Task: estimate the DFT-HSE06 result for InCaRb2OF5 (#107).
Answer: calculated minimum direct energy gap 4.66 eV and calculated energy gap including spin-orbit interaction 4.65 eV

Task: estimate the DFT-HSE06 result for GaBiO3 (#206).
Answer: calculated minimum direct energy gap 3.77 eV

Q: What does DFT-HSE06 give for delafossite AgAlO2 (R-3m)?
A: The calculated minimum direct energy gap is 4.15 eV and the calculated energy gap including spin-orbit interaction is 2.80 eV.
When AgAlO2 (R-3m) is measured, the band gap is 3.2 eV (3-layer polytype, powder, diffuse reflectance).

Q: What does DFT-HSE06 give for YBiW2N6 (R3)?
A: The calculated minimum direct energy gap is 2.43 eV, the calculated energy gap including spin-orbit interaction is 1.83 eV, the theoretical density is 9.94 g/cc and the energy relative to competing phases is 262 meV atom⁻¹.

Q: What does DFT-HSE06 give for MgY2Po4 (#62)?
A: The calculated minimum direct energy gap is 1.59 eV.

Task: estimate the DFT-HSE06 result for NaCr4Ru(CO)20(C2HNF2)3(CN)F2 (#1).
Answer: calculated minimum direct energy gap 2.31 eV

Task: estimate the DFT-HSE06 result for BeSi4O9 (#5).
Answer: calculated minimum direct energy gap 7.72 eV, theoretical density 2.61 g/cc and energy relative to competing phases 28 meV atom⁻¹

Task: estimate the DFT-HSE06 result for InTeI (P21/c).
Answer: calculated minimum direct energy gap 2.41 eV

Task: estimate the DFT-HSE06 result for Ba2CrS4 (Pnma).
Answer: calculated minimum direct energy gap 1.69 eV and calculated energy gap including spin-orbit interaction 1.50 eV

Task: estimate the DFT-HSE06 result for Sc2Sr3O5Te (#123).
Answer: calculated minimum direct energy gap 3.42 eV and calculated energy gap including spin-orbit interaction 3.15 eV

Task: estimate the DFT-HSE06 result for wurtzite InN (#186).
Answer: calculated minimum direct energy gap 0.71 eV and calculated energy gap including spin-orbit interaction 0.70 eV
In experiments on it, the band gap is 0.7 eV (300 K, direct) and the band gap is 0.7 eV (wurtzite, 298 K, approximate).

Task: estimate the DFT-HSE06 result for Sn6SiO8 (#216).
Answer: calculated minimum direct energy gap 2.56 eV and calculated energy gap including spin-orbit interaction 2.20 eV

Task: estimate the DFT-HSE06 result for scheelite-type MoBaO4 (#88).
Answer: calculated minimum direct energy gap 5.58 eV and calculated energy gap including spin-orbit interaction 5.57 eV
In experiments on MoBaO4 (I41/a), the optical gap is 4.47 eV (scheelite, powder, ball-milled 30 min at 850 rpm, crystallite size 27 nm, UV-Vis absorption).

Q: What does DFT-HSE06 give for BaSiP2 (#122)?
A: The calculated minimum direct energy gap is 1.41 eV and the calculated energy gap including spin-orbit interaction is 1.41 eV.

Task: estimate the DFT-HSE06 result for Na3Sb3O14As2 (#14).
Answer: calculated minimum direct energy gap 3.84 eV

Task: estimate the DFT-HSE06 result for α-V2Zn2O7.
Answer: calculated minimum direct energy gap 4.10 eV

Q: What does DFT-HSE06 give for Mg2GeO4 (#91)?
A: The calculated minimum direct energy gap is 5.69 eV and the calculated energy gap including spin-orbit interaction is 5.66 eV.
In the lab, Mg2GeO4 (spinel, Fd-3m) shows an optical gap of 5.1 eV (film, spectroscopic ellipsometry).

Q: What does DFT-r2SCAN give for BeB2O4 (R-3)?
A: The calculated minimum direct energy gap is 8.28 eV.

Task: estimate the DFT-r2SCAN result for ordered MgSe0.2S0.8 (#160).
Answer: calculated minimum direct energy gap 3.61 eV and calculated energy gap including spin-orbit interaction 3.04 eV

Q: What does DFT-HSE06 give for LaAu3O6 (P21/m)?
A: The calculated minimum direct energy gap is 3.37 eV.

Q: What does DFT-HSE06 give for GaHg2CuS4 (#121)?
A: The calculated minimum direct energy gap is 1.03 eV and the calculated energy gap including spin-orbit interaction is 1.02 eV.

Q: What does DFT-HSE06 give for Ca3SiO (I41/a)?
A: The calculated minimum direct energy gap is 0.29 eV.
When Ca3SiO (Pnma) is measured, the band gap is 0.87 eV (powder, diffuse reflectance).

Task: estimate the DFT-HSE06 result for Ga2Ac4AsN5 (#15).
Answer: calculated minimum direct energy gap 1.98 eV and calculated energy gap including spin-orbit interaction 1.60 eV

Task: estimate the DFT-HSE06 result for GeSi2C3 (#36).
Answer: calculated minimum direct energy gap 3.23 eV and calculated energy gap including spin-orbit interaction 3.23 eV